HgSe (P3221) / DFT (LDA) / computed smallest direct gap 0.547 eV; vs lab value: HgSe (F-43m): band gap 0.0 eV (zero-gap material)
SnSi3 (R3m), +0.5% uniaxial strain along [11-20] / GFN1-xTB (tight binding) / E(ε) − E(0) 0.164 meV/atom / uniaxial stress σ (positive in tension) 0.434 GPa
Ta₂Ru₃Co₃ (Pmmm) / PBE+rVV10L / formation energy from the elements -0.2 eV atom⁻¹
cubic dimagnesium stannide / DFT-PBEsol / electronic DOS in a window of about ±0.2 eV centered on the Fermi energy 0.083 states/eV per atom / Hill-averaged shear modulus G_H 28.30 GPa / Hill Young's modulus E_H 69.88 GPa / elastic constant C11 76.29 GPa / elastic constant C12 27.69 GPa / elastic constant C44 31.34 GPa; vs lab value: shear modulus 34.2 GPa (Voigt average from measured stiffnesses), C11 82.4 GPa (300 K), C12 20.8 GPa, C44 36.6 GPa
PdFe (Pm-3m) / DFT-PBE (remark: not the ground state) / volume per atom 14 Å³ per atom
ZrSi3O8 (Immm) / DFT-PBEsol / reciprocal of the direction-averaged inverse hole effective mass 1.570 mₑ
alpha-gallium mononitride / DFT-PBE / lowest optical phonon frequency at Γ (imaginary shown as negative) 137.4 cm^-1 / average ε_∞ 6.002 / static refractive index n(0) averaged over directions 2.450; vs lab value: electronic permittivity 5.35 (wurtzite, high-frequency), refractive index 2.35 (wurtzite, at 1000 nm)
Mo4SSeTe6 (P3m1), -0.8% biaxial strain in the (0001) plane / rev-vdW-DF2 / E(ε) − E(0) 1.722 meV/atom / mean in-plane stress (negative in compression) -1.387 GPa
hcp copper, -2.4% (11-20) biaxial strain / PET-OMat-S (machine-learned potential) / volume per atom 12 Å³ per atom; vs lab value: unstrained Cu (Fm-3m): volume 11.83 Å³/atom (diffraction)
LuPd3 (Pm-3m) / DFT-PBEsol / electronic DOS in a window of about ±0.2 eV centered on the Fermi energy 0.595 states/eV per atom / average Fermi velocity 3.995 10⁵ m/s
MgSiO3 (Cm) / rigid-ion Morse (force field) / volume per atom 10 Å³ per atom; vs lab value: MgSiO3 (Pbca): volume 10.40 Å³/atom (diffraction)
anatase-type tin(IV) oxide / PET-OMAD-S+D3(BJ) (machine-learned potential) (remark: without LO-TO splitting) / highest optical phonon frequency at Γ 733 cm^-1; vs lab value: SnO2 (rutile, P42/mnm): highest zone-centre phonon 776 cm⁻¹ (B2g Raman)
Au3Cu3Sn2 (Pm) / PET-OMat-S (machine-learned potential) / Hill-averaged shear modulus G_H 13.96 GPa / Hill Young's modulus E_H 39.83 GPa
NbWO₄ (Cmmm) / DFT-PBEsol / electronic DOS in a window of about ±0.2 eV centered on the Fermi energy 0.473 states/eV per atom
rhombohedral elemental bismuth / PW91 / highest Γ-point phonon frequency of the simulation cell 104.9 cm^-1
Mn₂CoNi (P4/mmm) / DFT-PBEsol / electronic DOS in a window of about ±0.2 eV centered on the Fermi energy 0.861 states/eV per atom / spin polarization around the Fermi energy 40.52 % / maximum atom-resolved spin moment 3.174 Bohr magnetons